As measured, CoTa2 (I4/mcm) has a = 6.116, c = 4.969 Å (diffraction). r2SCAN predicts that CoTa2 (#140) has a cell parameter a of 6.079 Å, a c of 4.966 Å, a ρ of 15.23 g/cm^3, an average nearest-neighbor distance ⟨dNN⟩ of 2.559 Å and an average distance from Ta to its 15 nearest neighbors of 2.970 Å. r2SCAN predicts that Ge3C (#156) has a cell parameter a of 3.604 Å, a c of 6.086 Å, a ρ of 5.577 g/cm^3, an average nearest-neighbor distance ⟨dNN⟩ of 2.126 Å, a minimum first-shell coordination distance d_min of Ge of 2.006 Å and a maximum first-shell Ge–neighbour separation r_max of 2.445 Å. Experiment gives TaTlBa2O6 (Fm-3m) a = 8.42 Å (ordered perovskite). HSE06 gives TaTlBa2O6 (#225) a cell parameter a of 8.408 Å, a ρ of 8.449 g/cm^3, an average nearest-neighbor distance ⟨dNN⟩ of 2.203 Å, a minimum first-shell coordination distance d_min of O of 1.979 Å and a maximum first-shell O–neighbour separation r_max of 2.224 Å. PBEsol gives GaIn3PAs3 (#160) a cell parameter a of 4.191 Å, a c of 41.27 Å, a ρ of 5.314 g/cm^3 and an average nearest-neighbor distance ⟨dNN⟩ of 2.545 Å. r2SCAN gives GaIn3AsPSb2 (#8) a cell parameter a of 14.45 Å, a lattice constant b of 4.364 Å, a c of 7.585 Å, a ρ of 5.385 g/cm^3, an average nearest-neighbor distance ⟨dNN⟩ of 2.565 Å and a cell angle beta (conventional cell) of 99.96 °. r2SCAN gives Zn3MgSe4 (#6) a cell parameter a of 6.642 Å, a lattice constant b of 4.048 Å, a c of 7.030 Å, a ρ of 4.712 g/cm^3, an average nearest-neighbor distance ⟨dNN⟩ of 2.465 Å and a cell angle beta (conventional cell) of 90.03 °. In the lab, IBr (orthorhombic, Cmc21) shows a density of 4.416 g/cm³ (279 K). rVV10 predicts that IBr (#14) has a cell parameter a of 12.09 Å, a lattice constant b of 4.368 Å, a c of 12.78 Å, a ρ of 4.701 g/cm^3, an average nearest-neighbor distance ⟨dNN⟩ of 2.688 Å and a cell angle beta (conventional cell) of 120.0 °. PBEsol predicts that In2YRbF6 (#146) has a cell parameter a of 6.702 Å, a c of 16.33 Å, a ρ of 4.062 g/cm^3, an average nearest-neighbor distance ⟨dNN⟩ of 2.289 Å, a minimum first-shell coordination distance d_min of F of 2.152 Å and a maximum first-shell F–neighbour separation r_max of 2.411 Å.